Calculated properties

Calculations on pyrochlore lanthanum dititanate in Fd-3m with DFT (r2SCAN) yield an energy of formation of -3.6 eV per atom. Calculations on AgCu2AsTe4 in I-42m with r²SCAN+rVV10 yield an energy of formation of 0.0 eV per atom. With DFT (r2SCAN), we obtain for trigonal N1 Pr2 in P-3m1 an energy of formation of -1.0 eV per atom. Calculations on Y2BC2 in I4/mmm with DFT (PBEsol) yield an energy of formation of -0.5 eV per atom. Calculations on orthorhombic Br1 Cl2 K3 in Immm with optB86b-vdW yield an energy of formation of -2.1 eV per atom. Calculations on monoclinic As2 Cu1 O6 in C2/m with DFT (r2SCAN) yield an energy of formation of -1.2 eV per atom. Calculations on Cs2AsTe3 in P21/c with r²SCAN+rVV10 yield an energy of formation of -0.8 eV per atom. With DFT (r2SCAN), we obtain for orthorhombic Al7 Cr1 in Cmmm an energy of formation of -0.1 eV per atom. Measurements on Al7 Cr1 (θ, C2/m) find a formation enthalpy of -107 kJ/mol, or -0.139 eV/atom. With DFT (r2SCAN), we obtain for tetragonal Ge10 Lu11 in I4/mmm an energy of formation of -0.9 eV per atom. With r²SCAN+U, we obtain for LiV(HPO4)(PO4) in Pc an energy of formation of -2.3 eV per atom. With hybrid DFT (HSE06), we obtain for rhombohedral Al2 S6 Zn3 in R3 an energy of formation of -1.1 eV per atom. Calculations on Ti3In2 in P4/m with DFT (r2SCAN) yield an energy of formation of -0.2 eV per atom. Calculations on cubic ytterbium(II) fluoride with DFT (r2SCAN) yield an energy of formation of -4.0 eV per atom. In the lab, it shows a formation enthalpy of -1184 kJ/mol (298 K). With r²SCAN+rVV10, we obtain for orthorhombic Hf1 Rb2 S4 in Pbca an energy of formation of -1.5 eV per atom. Calculations on NaErF4 in I41/amd with PBE0 yield an energy of formation of -3.9 eV per atom. Calculations on 1T-chromium diselenide with r²SCAN+rVV10 yield an energy of formation of -0.7 eV per atom. Calculations on orthorhombic Al2 Ca2 O9 Sn2 in Pbcn with DFT (r2SCAN) yield an energy of formation of -2.8 eV per atom. Calculations on monoclinic Hg2 Mg3 Se5 in C2 with r²SCAN+rVV10 yield an energy of formation of -1.0 eV per atom. With r²SCANh, we obtain for Cu2SnSeS2 in Cmc21 an energy of formation of -0.4 eV per atom. Calculations on ScInS3 in Fddd with DFT (r2SCAN) yield an energy of formation of -1.4 eV per atom. With r²SCAN+rVV10, we obtain for rhombohedral O6 Pt1 Sr4 in R-3c an energy of formation of -2.6 eV per atom. Calculations on CsZnGaF6 in Imma with r²SCAN0 yield an energy of formation of -3.0 eV per atom. With DFT (r2SCAN), we obtain for cubic As6 Rh7 Sc4 in Im-3m an energy of formation of -1.0 eV per atom. Calculations on melilite-type Na2ZnV2O7 with r²SCAN+rVV10 yield an energy of formation of -2.4 eV per atom. With HSE06+D3, we obtain for Ag2CdSnTe4 in I-42m an energy of formation of -0.2 eV per atom. With DFT (r2SCAN), we obtain for SrLuCuSe3 in Cmcm an energy of formation of -1.8 eV per atom. With DFT (r2SCAN), we obtain for trigonal Hf1 N1 Zr1 in P3m1 an energy of formation of -1.4 eV per atom. Calculations on Pd4As3Se5 in R3 with r²SCAN+rVV10 yield an energy of formation of -0.4 eV per atom. With DFT (r2SCAN), we obtain for α-molybdenum disilicide an energy of formation of -0.5 eV per atom. Experiment gives it a formation enthalpy of -132 kJ/mol, or -0.455 eV/atom (298 K, Knudsen effusion). With DFT (r2SCAN), we obtain for monoclinic Cl4 Os1 Sc4 in C2/c an energy of formation of -1.7 eV per atom. With DFT (r2SCAN), we obtain for monoclinic Ga1 In7 O12 in C2/c an energy of formation of -1.9 eV per atom. With HSE06+D3, we obtain for ZnAlSbTe in R3m an energy of formation of -0.3 eV per atom.